First-principles data

Task: estimate the PET-OMat-S (machine-learned potential) result for ordered Ga0.5Al0.5P (P3m1, trigonal) (P3m1-ordered, unlike-pair fraction 12%).
Answer: enthalpy of formation -0.52 eV/atom

Q: What does PBEsol give for ordered Zr0.25Ti0.75N (R-3m, rhombohedral)?
A: The electronic density of states near the Fermi level (within about 0.2 eV) is 0.390 states/eV per atom.

Q: What does PET-OMat-S (machine-learned potential) give for Fe6Co6PtNi (P4mm) (+1% biaxial strain in the (100) plane)?
A: The average volume per atom is 11.8 Å^3/atom.

Task: estimate the SevenNet-0 (machine-learned potential) result for MgCd2Zn3O6 (C222).
Answer: average volume per atom 13.8 Å^3/atom

Task: estimate the WC result for indium aluminum oxide (InAlO3) (Pm-3m, cubic).
Answer: electronic density of states near the Fermi level (within about 0.2 eV) 0.264 states/eV per atom

Task: estimate the r2SCAN result for yttrium indium aluminum nitride (Y6InAlN8) (P-42m, tetragonal).
Answer: directional harmonic mean hole mass ⟨1/mh*⟩⁻¹ 1.604 mₑ

Task: estimate the MACE-MPA-0 (machine-learned potential) result for AlB2-type HfB2 ((0001)-plane biaxial strain: +2.4%).
Answer: average volume per atom 10.3 Å^3/atom
In the lab, unstrained HfB2 (P6/mmm) shows a volume of 9.90 Å³/atom (diffraction).

Task: estimate the PBE0@PBE result for I2 P1 Rb5 (P4/mmm, tetragonal) (1 GPa).
Answer: calculated bandgap energy 2.10 eV

Q: What does r2SCAN give for Heusler MnNi2Ge?
A: The magnetic moment is 1.09 μB per atom.

Task: estimate the MACE-MPA-0 (machine-learned potential) result for Ba2TiPbO6 (Amm2) (+0.75% biaxial strain in the (001) plane).
Answer: strain-induced change in total energy 1.077 meV atom⁻¹ and average in-plane stress (σxx + σyy)/2 (tensile > 0) 1.484 GPa

Task: estimate the GW (G0W0 from PBE) result for rock-salt AgCl (Fm-3m, cubic) (rock-salt (B1) input geometry).
Answer: calculated bandgap energy 2.13 eV
When AgCl (Fm-3m) is measured, the band gap is 3.2 eV (rock-salt, 300 K, indirect).

Q: What does PBEsol give for strontium palladium oxide (Sr2PdO3) (Immm, orthorhombic) (-1% uniaxial deformation along [001])?
A: The strain-induced change in total energy is 1.219 meV atom⁻¹ and the applied uniaxial stress (σ > 0 for tension) is -2.513 GPa.

Q: What does MACE-MPA-0 (machine-learned potential) give for tungsten molybdenum nitride (W2MoN3) (Amm2, orthorhombic)?
A: The B0 is 455 GPa.

Q: What does PBE give for sodium lanthanum tin oxide (NaLaSn2O6) (Pmm2, orthorhombic) (remark: doubtful: it includes the strain energy of another functional's geometry)?
A: The enthalpy of formation is -2.05 eV/atom.

Task: estimate the r2SCAN result for vysotskite (PdS) (P42/m, tetragonal) (6 GPa).
Answer: average volume per atom 16.6 Å^3/atom
Experimentally, PdS (P42/m) at ambient pressure has a volume of 17.07 Å³/atom (diffraction).

Q: What does PET-OMat-S (machine-learned potential) give for the Ta-W-Mo compound Ta3WMo3 (R3m, rhombohedral)?
A: The softest optical mode frequency at q = 0 (negative if unstable) is 123.1 cm-1.

Task: estimate the PBE result for Ga5SbP4As2 (Cm) (remark: doubtful: the gap is so narrow that the bands may be crossed or inverted).
Answer: calculated smallest valence-to-conduction band gap at the same k-point 0.809 eV

Q: What does rev-vdW-DF2 give for Al3 B5 N8 (Imm2, orthorhombic) (3 GPa)?
A: The a-axis lattice constant is 2.693 angstrom, the lattice parameter b is 23.30 angstrom, the c-axis length is 4.841 angstrom, the density is 2.701 g cm⁻³, the mean distance to the closest neighbouring atom is 1.520 angstrom and the shortest N nearest-neighbour distance is 1.367 angstrom.

Task: estimate the r2SCAN result for Ge1 O16 Ti1 Zr6 (C2, monoclinic) ((001) plane strained biaxially by -3.6%, remaining dimensions unchanged) (remark: doubtful).
Answer: strain-induced change in total energy 47.77 meV atom⁻¹

Q: What does PBEsol give for magnesium cadmium zinc telluride (Mg2CdZnTe4) (P3m1, trigonal) (P3m1-ordered, unlike-pair fraction 40%)?
A: The average volume per atom is 32.2 Å^3/atom.

Q: What does PBEsol give for the Co-Pt-Ni compound CoPt2Ni (Cm, monoclinic) (-0.5% uniaxial deformation along [100])?
A: The magnetic moment is 0.81 μB per atom.

Q: What does PBE+U give for the Gd-Ir-Sn compound GdIrSn (Pnma, orthorhombic)?
A: The largest single-site spin moment (m_max) is 6.910 μB.

Task: estimate the HSE06 result for SiGeC2 (P-6m2) (-2.25% biaxial strain in the (10-10) plane).
Answer: calculated bandgap energy 1.98 eV

Q: What does r2SCAN give for KLiNb2O6 (C2) (+1.6% biaxial strain in the (001) plane) (remark: doubtful)?
A: The me* is 3.82 mₑ.